DFT results

- LiMnIrO₆ (space group P3̄1m): GGA-PBEsol DOS spin polarization near EF 32.97 %, largest atomic spin magnetic moment 1.835 μB, total-energy difference E − E(ordered P312) 52.53 meV/atom
- Cs₂BaF₄ (space group I4/mmm): HSE theoretical direct gap Eg,dir 7.039 eV
- C6H10Cl4N4Pt (space group P-1), at 1.5 GPa: MS0 theoretical direct gap Eg,dir 2.816 eV
- MgSc₂SiO₆ (space group R3̄): SevenNet-0 (machine-learned potential) bulk modulus B0 164 GPa
- Kr (space group P6₃/mmc), at a pressure of 8 GPa: rev-vdW-DF2 directional harmonic mean hole mass ⟨1/mh*⟩⁻¹ 1.036 m0
- chalcopyrite ZnGeP₂: HSE unit-cell edge length a 5.471 Å, unit-cell edge length c 10.74 Å, ρ_calc 4.133 g/cm³, mean nearest-neighbor separation 2.342 Å, shortest Ge–X distance (X in the first shell) 2.330 Å, longest Ge bond length in the first coordination shell 2.330 Å [lab value: a = 5.467, c = 10.715 Å (chalcopyrite), density 4.175 g/cm³ (chalcopyrite)]
- BaP (space group P-6m2): r²SCAN formation energy per atom -1.16 eV per atom
- ordered Hf₀.₇₅Ti₀.₂₅RhSi (space group Cc): PET-OMAD-S (machine-learned potential) formation energy per atom -1.10 eV per atom
- LaMnO₃ (space group R3̄): GGA-PBEsol (remark: not the ground state) formation energy per atom -2.70 eV per atom [lab value: LaMnO3 (Pnma): formation enthalpy -1425 kJ/mol (298.15 K, experimental standard enthalpy)]
- Mg4Cd3Se5Te2 (space group R3m): SevenNet-l3i5 (machine-learned potential) formation energy per atom -0.79 eV per atom
- hexagonal Pd₂Ge: HSE volume per atom 14.9 Å³/atom
- PbPtN (space group P4₂/mmc): r²SCAN-L volume per atom 19.5 Å³/atom
- AgAlGeS₄ (space group I4̄): TASK directional harmonic mean hole mass ⟨1/mh*⟩⁻¹ 1.396 m0, optical transition energy (median) 7.453 eV
- ZnGa₂Se₄ (space group Fd3̄m): GW (G0W0 from PBEsol) theoretical Eg 1.17 eV [lab value: ZnGa2Se4 (phase not stated): band gap 2.2 eV (298 K, approximate; structure uncertain)]
- HfMnRhNi (space group F-43m): WC net magnetic moment μ 1.07 μ_B/atom
- ScIrCoGe (space group F4̄3m): r²SCAN+rVV10 theoretical Eg 0.00 eV
- Rh2Al3In3 (space group Pmc21): r²SCAN volume per atom 18.3 Å³/atom
- SnGe2SiSe8 (space group P-4), -0.5% biaxial strain in the (100) plane: HSE unit-cell edge length c 9.622 Å, ρ_calc 4.404 g/cm³, mean nearest-neighbor separation 2.340 Å, shortest Ge–X distance (X in the first shell) 2.355 Å, longest Ge bond length in the first coordination shell 2.378 Å, out-of-plane strain normal to (100) 0.264 %
- Hg5Se4Te (space group R3m): GGA-PBEsol formation energy per atom -0.18 eV per atom
- Ag₄In₃Sb (space group Cmmm): r²SCAN (remark: doubtful) density of states N(E) averaged over approximately EF ± 0.2 eV 0.392 states/eV per atom
- Ta7Ni (space group I4/mmm): DFT-LDA volume per atom 16.3 Å³/atom
- PtCoGeSi (space group P4mm), lattice fixed to that of PtTiGeSi: HSE net magnetic moment μ 0.30 μ_B/atom
- Ta2CrOs (space group P4/mmm): r²SCAN ΘD (elastic) 366.5 K
- Ba₂FePbO₆ (space group Fm3̄m), at a pressure of 12 GPa: PET-OMat-S (machine-learned potential) (remark: not the ground state) volume per atom 13.4 Å³/atom
- LiHg₂TlS₄ (space group I4̄2m): SG4 formation energy per atom -0.35 eV per atom
- Pt₃Ir₂Co₅ (space group P3m1): PET-OMat-S (machine-learned potential) lowest optical-branch frequency at the BZ center (negative for an imaginary mode) 23.41 cm-1
- Ag₂CdSiSSe₃ (space group Cm): DFT-LDA directional harmonic mean hole mass ⟨1/mh*⟩⁻¹ 0.662 m0
- LuNbS₄ (space group C2/c): HSE theoretical Eg 0.87 eV
- C₁₀H₁₀F₂CdN₆O₂ (space group P1̄): rVV10 (remark: doubtful) me* 3.32 m0
- Hf₂Ti₂Cu₃ (space group P3m1): HISS volume per atom 16.2 Å³/atom
- SrOsFeO₆ (space group P3̄1m): SevenNet-l3i5 (machine-learned potential) (remark: not the ground state; without LO-TO splitting) highest phonon wavenumber at q = 0 (without LO–TO splitting) 579 cm-1
- Ba4Zn3Al (space group Pmm2): r²SCAN density of states N(E) averaged over approximately EF ± 0.2 eV 0.705 states/eV per atom